DFT results

Experiment gives Mn3O6Te (R-3) a volume of 12.11 Å³/atom (293 K, diffraction). We ran PBEsol on Mn3O6Te [R-3] (remark: not the ground state) and found that its volume is 12.0 Å³/atom.
When the Na-Tl-Bi compound NaTl2Bi [Fm-3m] is calculated with PBE, the volume is 30.9 Å³/atom.
We ran PBE+U on the Eu-Cr-Al compound EuCr4Al8 [I4/mmm] and found that its volume is 15.9 Å³/atom.
When Cd3HgSe4 [P-43m] is calculated with PET-OMAD-S (machine-learned potential), the volume is 28.3 Å³/atom.
We ran PBE on the ruthenium germanide RuGe [Pm-3m] and found that its volume is 14.0 Å³/atom.
We ran MACE-MPA-0 (machine-learned potential) on AsGa5Sb4 [Imm2] ([100] axis strained uniaxially by -0.75%) and found that its volume is 28.5 Å³/atom.
When unstrained CSi (P63mc) is measured, the volume is 10.34 Å³/atom (diffraction). We ran LAK on wurtzite CSi (+1.5% (0001) biaxial strain) and found that its volume is 10.7 Å³/atom.
When Pb2SeTe [R-3m] is calculated with PBE, the volume is 32.4 Å³/atom.